DFT results

- MnRhCoAl [F-43m]: HSE06 DOS within ~0.4 eV of EF 0.413 states/eV per atom, spin polarisation in the vicinity of the Fermi level -44.36 %, maximum atom-resolved spin moment 3.847 μB
- In2Ga3P4Sb [Cm], fixed In2Al3P4Sb cell: HSE06 calculated VBM–CBM gap 1.40 eV
- Ag7Zr6F31 [R-3]: PBEsol volume 12.4 Å³/atom [expt.: volume 12.61 Å³/atom (diffraction)]
- La3YLu2O9 [P3m1]: HSE06+BSE refractive index n at 589 nm with electron-hole interaction 2.149
- Zr2InN [P63/mmc], +1.6% biaxial strain in the (0001) plane: r2SCAN+rVV10 (remark: doubtful) energy difference ΔE with respect to the unstrained lattice 6.558 meV atom⁻¹
- C10H16N2O8Pd [P1], at 1.5 GPa: evGW0@PBEsol calculated minimum direct energy gap 5.629 eV
- Co2AgCu2 [R-3m]: r2SCAN (remark: doubtful: it includes the strain energy of another functional's geometry) formation energy per atom 0.27 eV per atom
- N-Nb2O5, biaxially strained by -2.4% in the (001) plane: r2SCAN+D3(BJ)-ATM effective mass of electrons 0.78 m0 [expt.: unstrained Nb2O5 (phase not stated): electron mass 3 m_e (density-of-states)]
- Au3CuS2 [I41/amd]: HSE12s calculated minimum direct energy gap 1.234 eV
- NiSi2P3 [Imm2], -1.5% [001] uniaxial strain: r2SCAN volume 17.0 Å³/atom
- PtPdHgIn [Pmmm]: PET-OMAD-S (machine-learned potential) formation energy per atom -0.31 eV per atom
- Ba4SnF10 [I4/m]: PET-MAD-S 1.6 (machine-learned potential) minimum optical phonon frequency ω_min at the Γ point (imaginary modes negative) -72.51 cm⁻¹
- Ta3Ag [Pm-3n]: r2SCAN DOS within ~0.2 eV of EF 1.447 states/eV per atom
- Pd3Al [P63/mmc]: HISS calculated VBM–CBM gap 0.00 eV
- B1 CdO, biaxially strained by +2% in the (001) plane: PBEsol volume 13.1 Å³/atom [expt.: unstrained CdO (Fm-3m): volume 12.94 Å³/atom (diffraction)]
- CdCoF5 [Immm], +2.4% shear, axes [010] and [001]: r2SCAN (remark: doubtful: two programs disagree under PBEsol) total magnetic moment per atom 0.57 μB/atom
- HgZn4S3Se2 [Imm2]: Stillinger-Weber (force field) volume 22.1 Å³/atom
- AgCuIn2 [P-6m2]: HISS volume 19.5 Å³/atom
- Pb2Hf7O16 [R-3], +3.6% shear, axes [1-100] and [0001]: HSE06 calculated minimum direct energy gap 4.873 eV, energy difference ΔE with respect to the unstrained lattice 5.079 meV atom⁻¹, shearing stress (τ) 3.616 GPa
- YTeS [Cm]: MACE-MPA-0 (machine-learned potential) minimum optical phonon frequency ω_min at the Γ point (imaginary modes negative) 60.41 cm⁻¹
- S [C2/c], at 6 GPa: HSE06+D3 calculated minimum direct energy gap 2.996 eV, directionally averaged hole effective mass (harmonic mean) 1.284 m0
- RuWO5 [Amm2], -0.75% biaxial strain in the (100) plane: PET-OMat-S (machine-learned potential) volume 13.2 Å³/atom
- Ca2LaYGa4Si4 [C2/m]: PBEsol bulk modulus B0 64 GPa
- NiCo [Pmma], at 9 GPa: TM calculated VBM–CBM gap 0.00 eV
- IrCoZn6 [Pmm2]: r2SCAN lattice parameter a 4.214 Å, unit-cell edge length b 5.225 Å, cell length c 4.757 Å, mass per unit volume 10.20 g cm⁻³, mean nearest-neighbor separation 2.556 Å
- Pb2Sn4BeCdTe8 [Fmmm]: SOGGA formation energy per atom -0.22 eV per atom
- InGa2Al2P5 [I-4m2]: PBEsol directionally averaged hole effective mass (harmonic mean) 0.266 m0, isotropic shear modulus μ (Hill approximation) 44.87 GPa, modulus of elasticity (Hill average) 113.7 GPa, stiffness matrix element C11 150.2 GPa, stiffness matrix element C12 32.99 GPa
- In5MnPt6 [Immm]: r2SCAN DOS within ~0.4 eV of EF 0.361 states/eV per atom, spin polarisation in the vicinity of the Fermi level -3.43 %, maximum atom-resolved spin moment 4.275 μB
- Rh6Pt [C2/m], +1.6% [010] uniaxial strain: OFR2 DOS within ~0.2 eV of EF 1.421 states/eV per atom
- BiVCl6 [R-3], +1% [0001] uniaxial strain: BEEF-vdW total magnetic moment per atom 0.25 μB/atom
- Sr2CuH6 [P-3m1]: SevenNet-0 (machine-learned potential) volume 12.0 Å³/atom
- RuNiPtAl [F-43m]: r2SCAN calculated VBM–CBM gap 0.00 eV